Simulation summary

| crystal | space group | case | theory | remark | result | experiment |
|---|---|---|---|---|---|---|
| ilmenite-type magnesium metagermanate | - | -1% [0001] uniaxial strain | HSE06 | - | theoretical VBM–CBM gap 5.97 eV | unstrained MgGeO3 (Pbca): optical gap = 5.68 eV (polycrystal, 295 K, diffuse reflectance) |
| kesterite CZTSe | I-4 | at p = 6 GPa | r2SCAN | without LO-TO splitting | highest-frequency Γ mode without LO–TO splitting 252 cm^-1 | Cu2ZnSnSe4 (I-4) at ambient pressure: highest zone-centre phonon = 236 cm⁻¹ (powder, Raman) |
| corundum-type vanadium sesquioxide | - | biaxially strained by -1.2% in the (10-10) plane | PBEsol | doubtful | elastic strain energy 3.489 meV atom⁻¹; mean in-plane stress (negative in compression) -4.768 GPa | - |
| Al5P4Sb | Imm2 | - | LMBJ | - | effective mass of electrons 0.37 m_e | - |
| ZrVSi | P4/nmm | on the lattice of NbVSi | OFR2 | - | N(E) within ~0.2 eV of EF 0.441 states/eV per atom | - |
| AlInS2 | C2/c | - | PBEsol | doubtful | mean high-frequency relative permittivity 10.08; long-wavelength refractive index n∞ averaged over polarisation directions 3.175 | - |
| FeH2Ti2 | I4/mmm | - | r2SCAN | - | volume 9.4 Å³/atom | - |
| ErHBr2 | P63/mmc | - | rev-vdW-DF2+U+SOC | - | maximum local spin moment 2.794 μ_B; magnitude of the largest atomic orbital magnetic moment 2.138 μ_B | - |
| Na2LaScSeS3 | Pm | - | PBEsol | - | shear sound speed (polycrystalline) 2.752 km/s; ΘD (elastic) 319.7 K | - |
| Li2PSbSr2 | P-6m2 | - | PBEsol | - | elastic modulus C13 22.10 GPa; elastic modulus C33 59.06 GPa; elastic modulus C44 33.96 GPa; Hill-averaged Poisson ratio 0.189; polycrystalline longitudinal sound velocity 4.643 km/s; shear sound speed (polycrystalline) 2.877 km/s | - |
| AgAl2AuLa8 | I4/mmm | under +1.5% shear between [100] and [001] | HSE06 | - | N(E) within ~0.4 eV of EF 0.771 states/eV per atom; elastic strain energy 0.628 meV atom⁻¹; shear stress component 0.443 GPa | - |
| AlB2P3 | P3m1 | +1.5% uniaxial strain along [0001] | HSEsol | - | theoretical VBM–CBM gap 0.57 eV | - |
| NZnZr3 | Pm-3m | - | HSE06 | - | volume 17.3 Å³/atom | - |
| CsNa2O6RbTi2 | Amm2 | - | r2SCAN | - | mean high-frequency relative permittivity 3.311; long-wavelength refractive index n∞ averaged over polarisation directions 1.819 | - |
| HfMg5 | P2/m | - | PBEsol | - | volume 21.7 Å³/atom | - |
| Mg3Cu4S5Se2 | R3m | - | LDA | doubtful: it includes the strain energy of another functional's geometry | enthalpy of formation -0.63 eV per atom | - |